monoclinic ordered CdSiP1.5Sb0.5 [C2, #5] was studied in r²SCAN (remark: without LO-TO splitting), where its highest phonon wavenumber at q = 0 (without LO–TO splitting) equals 465 cm-1.

Within GGA-PBEsol, cubic AlZnMg [F-43m, #216] (remark: without LO-TO splitting) is found to have a highest phonon wavenumber at q = 0 (without LO–TO splitting) of 247 cm-1.

Within PET-OMAD-S (machine-learned potential), orthorhombic Sc2S2Te [Immm, #71] (remark: without LO-TO splitting) is found to have a highest phonon wavenumber at q = 0 (without LO–TO splitting) of 323 cm-1.

CoS [F-43m] was studied in rev-vdW-DF2 (remark: without LO-TO splitting), where its highest phonon wavenumber at q = 0 (without LO–TO splitting) equals 400 cm-1.

tetragonal PdZr2Hf [P4/mmm, #123] was studied in BEEF-vdW (remark: without LO-TO splitting), where its highest phonon wavenumber at q = 0 (without LO–TO splitting) equals 182 cm-1.

15R-SiC [R3m, #160] was studied in r²SCAN (remark: without LO-TO splitting), where its highest phonon wavenumber at q = 0 (without LO–TO splitting) equals 945 cm-1. In experiments on it, the highest zone-centre phonon is 965 cm⁻¹ (15R, Raman).

monoclinic BiNiIn2AgSb [C2, #5] (pressurized to 2 GPa) was studied in MACE-MPA-0 (machine-learned potential) (remark: without LO-TO splitting), where its highest phonon wavenumber at q = 0 (without LO–TO splitting) equals 155 cm-1.

Within GGA-PBEsol, rhombohedral Cu3In2KP2 [R-3m, #166] (using the KNa2Cu3P2 cell parameters) (remark: without LO-TO splitting) is found to have a highest phonon wavenumber at q = 0 (without LO–TO splitting) of 334 cm-1.

ScGaAlN3 [I4mm] (+1.5% biaxial strain in the (110) plane) was studied in r²SCAN (remark: without LO-TO splitting), where its highest phonon wavenumber at q = 0 (without LO–TO splitting) equals 716 cm-1.

orthorhombic InCd2PN4 [Pmn2_1, #31] was studied in r²SCAN (remark: without LO-TO splitting), where its highest phonon wavenumber at q = 0 (without LO–TO splitting) equals 903 cm-1.

Ta4Nb4MnFe [Cmmm] (+1.6% uniaxial strain along [010]) was studied in r²SCAN (remark: without LO-TO splitting), where its highest phonon wavenumber at q = 0 (without LO–TO splitting) equals 262 cm-1.

Within r²SCAN, cubic RhAgCaH6 [F-43m, #216] (under uniaxial strain of +0.75% in the [001] direction) (remark: without LO-TO splitting) is found to have a highest phonon wavenumber at q = 0 (without LO–TO splitting) of 1956 cm-1.

Within r²SCAN, Ga2Al3As3Sb2 [Imm2] (+3% biaxial strain in the (001) plane, other dimensions held) (remark: without LO-TO splitting) is found to have a highest phonon wavenumber at q = 0 (without LO–TO splitting) of 345 cm-1.

Within HSE06, tetragonal PtCoBaP2 [I-4m2, #119] (remark: without LO-TO splitting) is found to have a highest phonon wavenumber at q = 0 (without LO–TO splitting) of 316 cm-1.

Within GGA-PBEsol, kesterite-type SnZnCu2S4 (under uniaxial strain of +2% in the [001] direction) (remark: without LO-TO splitting) is found to have a highest phonon wavenumber at q = 0 (without LO–TO splitting) of 338 cm-1. In experiments on unstrained SnZnCu2S4 (I-4), the highest zone-centre phonon is 352 cm⁻¹ (single crystal, polarised Raman scattering).

rhombohedral GdKTe2 [R-3m, #166] (under uniaxial strain of -0.8% in the [0001] direction) was studied in PET-OMat-S (machine-learned potential) (remark: without LO-TO splitting), where its highest phonon wavenumber at q = 0 (without LO–TO splitting) equals 138 cm-1.

Within GGA-PBEsol, trigonal B2Al2P3As [P3m1, #156] (remark: without LO-TO splitting) is found to have a highest phonon wavenumber at q = 0 (without LO–TO splitting) of 698 cm-1.

Within r²SCAN+D3(BJ), rhombohedral In5N4 [R-3m, #166] (remark: without LO-TO splitting) is found to have a highest phonon wavenumber at q = 0 (without LO–TO splitting) of 540 cm-1.

Within GGA-PBEsol, orthorhombic AlY2Si2 [Immm, #71] ((001) in-plane biaxial strain of +1%, no out-of-plane cell relaxation) (remark: without LO-TO splitting) is found to have a highest phonon wavenumber at q = 0 (without LO–TO splitting) of 360 cm-1.

Within r²SCAN+D3(BJ), Ca6HfO8 [Fm-3m] (remark: without LO-TO splitting) is found to have a highest phonon wavenumber at q = 0 (without LO–TO splitting) of 621 cm-1.

Within r²SCAN, trigonal Hf2YN3 [P-3m1, #164] (under uniaxial strain of +1% in the [0001] direction) (remark: without LO-TO splitting) is found to have a highest phonon wavenumber at q = 0 (without LO–TO splitting) of 522 cm-1.

VCrB2 [Amm2] (at 10 GPa) was studied in GGA-PBEsol (remark: without LO-TO splitting), where its highest phonon wavenumber at q = 0 (without LO–TO splitting) equals 852 cm-1.

rhombohedral Sb3As [R-3m, #166] was studied in GGA-PBEsol (remark: without LO-TO splitting), where its highest phonon wavenumber at q = 0 (without LO–TO splitting) equals 167 cm-1.

Within Stillinger-Weber (force field), orthorhombic ordered Zn0.5Hg0.5S [Pmn2_1, #31] (biaxial ε∥ = -1.5%, (001) plane) (remark: without LO-TO splitting) is found to have a highest phonon wavenumber at q = 0 (without LO–TO splitting) of 542 cm-1.